Calculated properties

TiTaNbRu3 [Amm2], -3.6% biaxial strain in the (010) plane; PET-OMAD-S (machine-learned potential); elastic strain energy: 46.12 meV/atom; mean biaxial stress (tension positive): -14.91 GPa
NaBr [Pm-3m], fixed NaCl cell; DFT (PBEsol); directionally averaged hole effective mass (harmonic mean): 0.806 mₑ
LiInO [P4/mmm]; DFT (PBEsol); incompressibility: 78 GPa
ordered Hf0.25Ti0.75Si [Pmc2_1]; PET-OMat-S (machine-learned potential); formation energy from the elements: -0.77 eV atom⁻¹
Ta2CN [C2/m]; DFT (r2SCAN); mean distance between the tantalum site and the 6 closest atoms: 2.223 Å
TaVMo2Se8, sheet; HSE03; theoretical band gap: 0.00 eV
CuAu-I ordered In0.5Ga0.5As [P-4m2], ε_biax = +0.75% in the (001) plane; hybrid DFT (HSE06); theoretical band gap: 0.36 eV [observed: In0.5Ga0.5As (alloy, F-43m): band gap = 0.72 eV (polycrystal, 300 K, direct, n = 5e16 to 2.5e18 cm-3, photoconductivity)]
ScLaO3 [P3m1]; SCAN; theoretical min. direct gap: 4.176 eV [observed: ScLaO3 (Pnma): band gap = 6.0 eV (onset of optical conductivity)]
TiTaAl4 [Amm2], -1% uniaxial strain along [010]; vdW-DF-C09; near-Fermi-level density of states (DOS, window half-width ≈ 0.2 eV): 0.414 states/eV per atom
Mn2PtRu [F-43m]; WC (remark: not the ground state; doubtful); total magnetic moment per atom: 1.22 μB/atom
TiVO4 [I-4m2], +2.4% biaxial strain in the (110) plane, other dimensions held; DFT (PBEsol); total magnetic moment per atom: 0.16 μB/atom
CdS [Fm-3m], fixed CdSe cell; hybrid DFT (HSE06); theoretical min. direct gap: 2.108 eV [observed: unstrained CdS (greenockite, P63mc): band gap = 2.4 eV]
GeSi9 [I-4]; PET-OMat-S (machine-learned potential); single-crystal elastic constant C44: 70.99 GPa; isotropic Poisson ratio (VRH): 0.216; calculated Vickers hardness (empirical relation): 8.925 GPa; longitudinal wave velocity of the polycrystalline aggregate: 7.908 km s⁻¹; aggregate shear-wave velocity VS: 4.758 km s⁻¹; Debye characteristic temperature from elastic data: 570.6 K
ZnO; GW (G₀W₀@PBE); theoretical min. direct gap: 1.942 eV [observed: band gap = 3.37 eV (powder, 10 K, photoluminescence)]
Rh3LaSi2 [P6/mmm]; WC (remark: doubtful); near-Fermi-level density of states (DOS, window half-width ≈ 0.2 eV): 0.250 states/eV per atom
LiIr6P4 [P-6m2], on the lattice of LiCo6P4; DFT (PBE); near-Fermi-level density of states (DOS, window half-width ≈ 0.4 eV): 0.282 states/eV per atom